DFT results

Calculations on cubic perovskite BaIrO$_3$ with r2SCAN+D3 yield an a-axis length of 4.015 Å. Experiment gives BaIrO3 (Pm-3m) a = 4.101 Å (diffraction). With vdW-DF3-opt2, we obtain for YPtSb [F-43m] an E$_{form}$ of -1.21 eV atom⁻¹. With BLYP, we obtain for orthorhombic PdSe$_2$ (remark: it relaxed far from the starting structure) a volume of 51.5 A^3/atom. When it is measured, the volume is 21.20 Å³/atom (diffraction). With LDA, we obtain for chalcopyrite CuGaSe$_2$ a bulk modulus of 78 GPa. In the lab, it shows a bulk modulus of 71 GPa (chalcopyrite). Calculations on karrooite (MgTi2O5) [Cmcm] (on the r2SCAN structure) with HSE06 with spin-orbit coupling yield a calculated minimum direct energy gap of 4.54 eV. In the lab, it shows a band gap of 3.6 eV (298 K). Calculations on monoclinic NbF$_5$ [No. 12] with PET-OMat (a learned potential that was trained on PBE), at its own relaxed structure and not DFT's yield a volume of 17.1 A^3/atom. In experiments on it, the volume is 14.72 Å³/atom (diffraction). With B3LYP, we obtain for tetragonal TlInSe2 [I4/mcm] a volume of 31.9 A^3/atom. Experimentally, it has a volume of 27.90 Å³/atom (diffraction). Calculations on α-MnMoO$_4$ with PBEsol yield a volume of 13.7 A^3/atom. Measurements on it find a volume of 14.23 Å³/atom (diffraction). Calculations on PrLuSe3 [Cmcm] (on the r2SCAN+rVV10 structure) with LC-ωPBE (remark: 4f levels left out) yield a calculated minimum direct energy gap of 6.01 eV. With r2SCAN0, we obtain for α-Sc a volume of 25.1 A^3/atom. Experimentally, it has a volume of 25.00 Å³/atom (diffraction). With r2SCAN+D4, we obtain for tetragonal NiTa$_2$O$_6$ [No. 136] a volume of 11.2 A^3/atom. Measurements on it find a volume of 11.33 Å³/atom (diffraction). Calculations on rock-salt CaO [Fm-3m] with r2SCAN+rVV10 yield a highest Γ-point phonon frequency including LO-TO splitting of 573 cm^-1 and a ν$_{LO}$(Γ) of 573 cm^-1. As measured, CaO (Fm-3m) has a zone-centre LO phonon of 570 cm⁻¹ (rocksalt).